Calculated properties

## rock-salt KF, under 5 GPa
r²SCAN results
length of lattice vector a: 5.132 Å
mass per unit volume: 2.855 g/cc
average nearest-neighbor distance: 2.566 Å
shortest F–X distance (X in the first shell): 2.566 Å
longest F–X distance (X = first-shell neighbor): 2.566 Å
volume change: -10.09 %
experiment: KF (carobbiite, Fm-3m) at ambient pressure: density 2.48 g/cm³; KF (rock-salt, Fm-3m) at ambient pressure: a = 5.35 Å (298 K)

## LaAgSb2 (P4/nmm)
GGA-PBEsol results
length of lattice vector a: 4.374 Å
length of lattice vector c: 10.68 Å
mass per unit volume: 7.971 g/cc
average nearest-neighbor distance: 3.003 Å
experiment: a = 4.39, c = 10.84 Å (tetragonal high-temperature phase)

## NiAs-type MnTe, (0001) in-plane biaxial strain of -2%
GGA-PBE results
remark: doubtful
length of lattice vector a: 4.036 Å
length of lattice vector c: 6.603 Å
average nearest-neighbor distance: 2.856 Å
shortest Te–X distance (X in the first shell): 2.856 Å
longest Te–X distance (X = first-shell neighbor): 2.856 Å
experiment: unstrained MnTe (P63/mmc): a = 4.164, c = 6.726 Å (diffraction)

## zinc-blende GaSb (F-43m)
GGA-PBEsol results
length of lattice vector a: 6.116 Å
mass per unit volume: 5.559 g/cc
average nearest-neighbor distance: 2.648 Å
experiment: a = 6.096 Å (zincblende, 298 K), density 5.6137 g/cm³ (single crystal, 298 K)